tetragonal WCu (P4/mmm, No. 123), in the WIr lattice; r²SCAN; resistivity from phonons at 300 K (in the basal plane): 17.43 μΩ cm; resistivity from phonons at 300 K (along c): 28.35 μΩ cm; electron-phonon coupling constant λ: 0.803; electrons' mean free path at 300 K: 5.538 nm
rhombohedral BaAu₂Ga (R-3m, No. 166), in the BaCu₂Ga lattice; r²SCAN; resistivity from phonons at 300 K (in the basal plane): 11.81 μΩ cm; resistivity from phonons at 300 K (along c): 70.66 μΩ cm; electron-phonon coupling constant λ: 0.516; electrons' mean free path at 300 K: 7.630 nm
tetragonal HfGeAs (P4/nmm, No. 129); r²SCAN; resistivity from phonons at 300 K (in the basal plane): 14.83 μΩ cm; resistivity from phonons at 300 K (along c): 81.33 μΩ cm; electron-phonon coupling constant λ: 0.533; electrons' mean free path at 300 K: 8.443 nm
TaTiN (P31m); r²SCAN; resistivity from phonons at 300 K (in the basal plane): 67.61 μΩ cm; resistivity from phonons at 300 K (along c): 40.99 μΩ cm; electron-phonon coupling constant λ: 0.331; electrons' mean free path at 300 K: 5.049 nm
hexagonal tungsten phosphide (P6₃/mmc, No. 194), starting model isostructural with NiAs; r²SCAN; resistivity from phonons at 300 K (in the basal plane): 27.92 μΩ cm; resistivity from phonons at 300 K (along c): 12.83 μΩ cm; electron-phonon coupling constant λ: 0.618; electrons' mean free path at 300 K: 5.497 nm; vs observed: WP (Pnma): electron–phonon coupling constant 0.453 (single crystal, by McMillan's formula, McMillan formula); WP (orthorhombic MnP-type (B31), Pnma): resistivity 40 μΩ cm (single crystal, 295 K, four-probe resistivity)
rhombohedral SrIrCuZn (R3m, No. 160); r²SCAN; resistivity from phonons at 300 K (in the basal plane): 13.34 μΩ cm; resistivity from phonons at 300 K (along c): 56.79 μΩ cm; electron-phonon coupling constant λ: 0.266; electrons' mean free path at 300 K: 10.11 nm
rhombohedral Au₂In₃Ag (R3m, No. 160); r²SCAN; resistivity from phonons at 300 K (in the basal plane): 7.994 μΩ cm; resistivity from phonons at 300 K (along c): 10.65 μΩ cm; electron-phonon coupling constant λ: 0.389; electrons' mean free path at 300 K: 14.73 nm
rhombohedral Ti₃Mo₃SnGe (R3, No. 146); PBEsol (remark: doubtful); resistivity from phonons at 300 K (in the basal plane): 172.4 μΩ cm; resistivity from phonons at 300 K (along c): 160.6 μΩ cm; electron-phonon coupling constant λ: 0.787; electrons' mean free path at 300 K: 1.145 nm
tetragonal CuZrGe (I4/mmm, No. 139), in the CuTiGe lattice; r²SCAN; resistivity from phonons at 300 K (in the basal plane): 9.112 μΩ cm; resistivity from phonons at 300 K (along c): 10.30 μΩ cm; electron-phonon coupling constant λ: 0.157; electrons' mean free path at 300 K: 18.39 nm
tetragonal CaAg₃Ge (P4mm, No. 99); r²SCAN; resistivity from phonons at 300 K (in the basal plane): 28.04 μΩ cm; resistivity from phonons at 300 K (along c): 25.13 μΩ cm; electron-phonon coupling constant λ: 0.596; electrons' mean free path at 300 K: 5.715 nm
rhombohedral niobium indium carbide (R3m, No. 160); r²SCAN; resistivity from phonons at 300 K (in the basal plane): 17.47 μΩ cm; resistivity from phonons at 300 K (along c): 66.82 μΩ cm; electron-phonon coupling constant λ: 0.393; electrons' mean free path at 300 K: 7.046 nm
tetragonal SrMgCd₅ (I-4m2, No. 119); r²SCAN; resistivity from phonons at 300 K (in the basal plane): 14.47 μΩ cm; resistivity from phonons at 300 K (along c): 12.40 μΩ cm; electron-phonon coupling constant λ: 0.305; electrons' mean free path at 300 K: 13.98 nm
hexagonal YTaB₄ (P6/mmm, No. 191), in the YVB₄ lattice; PBEsol; resistivity from phonons at 300 K (in the basal plane): 4.958 μΩ cm; resistivity from phonons at 300 K (along c): 9.996 μΩ cm; electron-phonon coupling constant λ: 0.166; electrons' mean free path at 300 K: 33.59 nm
trigonal HfZr₄WN₆ (P3m1, No. 156); r²SCAN (remark: doubtful); resistivity from phonons at 300 K (in the basal plane): 81.14 μΩ cm; resistivity from phonons at 300 K (along c): 125.5 μΩ cm; electron-phonon coupling constant λ: 0.409; electrons' mean free path at 300 K: 9.124 nm
TaZrCN (P63mc), on the lattice of TaNbCN; PBEsol; resistivity from phonons at 300 K (in the basal plane): 16.46 μΩ cm; resistivity from phonons at 300 K (along c): 48.53 μΩ cm; electron-phonon coupling constant λ: 0.360; electrons' mean free path at 300 K: 8.876 nm
hexagonal dinickel germanide (P-62m, No. 189); r²SCAN; resistivity from phonons at 300 K (in the basal plane): 19.83 μΩ cm; resistivity from phonons at 300 K (along c): 13.09 μΩ cm; electron-phonon coupling constant λ: 0.242; electrons' mean free path at 300 K: 9.890 nm
rhombohedral TaNbCN (R3m, No. 160); PBEsol; resistivity from phonons at 300 K (in the basal plane): 16.96 μΩ cm; resistivity from phonons at 300 K (along c): 41.73 μΩ cm; electron-phonon coupling constant λ: 0.760; electrons' mean free path at 300 K: 4.202 nm
tetragonal Ba₂InO₄ (I4/mmm, No. 139); r²SCAN (remark: doubtful); resistivity from phonons at 300 K (in the basal plane): 63.80 μΩ cm; resistivity from phonons at 300 K (along c): 215.9 μΩ cm; electron-phonon coupling constant λ: 0.268; electrons' mean free path at 300 K: 3.438 nm
tetragonal SrPdSi₃ (I4mm, No. 107); r²SCAN; resistivity from phonons at 300 K (in the basal plane): 18.48 μΩ cm; resistivity from phonons at 300 K (along c): 37.61 μΩ cm; electron-phonon coupling constant λ: 0.567; electrons' mean free path at 300 K: 7.122 nm
molybdenum, -3% uniaxial strain parallel to [001]; r²SCAN; resistivity from phonons at 300 K (in the basal plane): 5.402 μΩ cm; resistivity from phonons at 300 K (along c): 5.210 μΩ cm; electron-phonon coupling constant λ: 0.429; electrons' mean free path at 300 K: 13.01 nm; vs observed: unstrained Mo (Im-3m): resistivity 5 μΩ cm (bulk), resistivity 5.2 μΩ cm (293 K); unstrained Mo (bcc, Im-3m): electron–phonon coupling constant 0.41
trigonal La₃Sb₂Te (P-3m1, No. 164), in the Y₃Sb₂Te lattice; r²SCAN; resistivity from phonons at 300 K (in the basal plane): 18.43 μΩ cm; resistivity from phonons at 300 K (along c): 18.02 μΩ cm; electron-phonon coupling constant λ: 0.196; electrons' mean free path at 300 K: 13.68 nm
elemental silver, -1.5% biaxial strain parallel to (111); r²SCAN; resistivity from phonons at 300 K (in the basal plane): 1.613 μΩ cm; resistivity from phonons at 300 K (along c): 1.712 μΩ cm; electron-phonon coupling constant λ: 0.132; electrons' mean free path at 300 K: 52.96 nm; vs observed: unstrained Ag (Fm-3m): resistivity 1.59 μΩ cm (DC), resistivity 1.62 μΩ cm (bulk), electron–phonon coupling constant 0.1 (empirical, from tunnelling, Tc and specific heat)
MgZrRuAg (P4mm), on the lattice of MgZrRuRh; r²SCAN; resistivity from phonons at 300 K (in the basal plane): 20.20 μΩ cm; resistivity from phonons at 300 K (along c): 20.12 μΩ cm; electron-phonon coupling constant λ: 0.329; electrons' mean free path at 300 K: 7.559 nm
tetragonal RuCoNiAl₃ (P4mm, No. 99), -2% biaxial strain parallel to (001); PBEsol; resistivity from phonons at 300 K (in the basal plane): 8.827 μΩ cm; resistivity from phonons at 300 K (along c): 10.22 μΩ cm; electron-phonon coupling constant λ: 0.137; electrons' mean free path at 300 K: 22.10 nm
tetragonal TiRuRh₂ (P4/mmm, No. 123); r²SCAN; resistivity from phonons at 300 K (in the basal plane): 18.87 μΩ cm; resistivity from phonons at 300 K (along c): 15.63 μΩ cm; electron-phonon coupling constant λ: 0.712; electrons' mean free path at 300 K: 4.275 nm
tetragonal Au₃In (I4/mmm, No. 139); r²SCAN; resistivity from phonons at 300 K (in the basal plane): 11.41 μΩ cm; resistivity from phonons at 300 K (along c): 13.37 μΩ cm; electron-phonon coupling constant λ: 0.639; electrons' mean free path at 300 K: 8.259 nm
WTa2Mo6 (P-31m); r²SCAN; resistivity from phonons at 300 K (in the basal plane): 6.041 μΩ cm; resistivity from phonons at 300 K (along c): 5.091 μΩ cm; electron-phonon coupling constant λ: 0.264; electrons' mean free path at 300 K: 16.70 nm
tetragonal W₂NbAl (P4₂/mmc, No. 131); r²SCAN; resistivity from phonons at 300 K (in the basal plane): 61.93 μΩ cm; resistivity from phonons at 300 K (along c): 41.00 μΩ cm; electron-phonon coupling constant λ: 0.349; electrons' mean free path at 300 K: 6.105 nm
tetragonal Ta₂MoGa (P4/mmm, No. 123); r²SCAN; resistivity from phonons at 300 K (in the basal plane): 25.14 μΩ cm; resistivity from phonons at 300 K (along c): 35.44 μΩ cm; electron-phonon coupling constant λ: 0.456; electrons' mean free path at 300 K: 5.051 nm
tetragonal Hf₂Ga (I4/mcm, No. 140); PBEsol; resistivity from phonons at 300 K (in the basal plane): 46.77 μΩ cm; resistivity from phonons at 300 K (along c): 21.38 μΩ cm; electron-phonon coupling constant λ: 0.496; electrons' mean free path at 300 K: 3.676 nm
tetragonal SrMgSn₂Al (I-4m2, No. 119); r²SCAN; resistivity from phonons at 300 K (in the basal plane): 66.78 μΩ cm; resistivity from phonons at 300 K (along c): 26.53 μΩ cm; electron-phonon coupling constant λ: 0.620; electrons' mean free path at 300 K: 5.522 nm
tetragonal Ti₄IrRh (P4/mmm, No. 123); r²SCAN; resistivity from phonons at 300 K (in the basal plane): 8.739 μΩ cm; resistivity from phonons at 300 K (along c): 17.65 μΩ cm; electron-phonon coupling constant λ: 0.152; electrons' mean free path at 300 K: 15.90 nm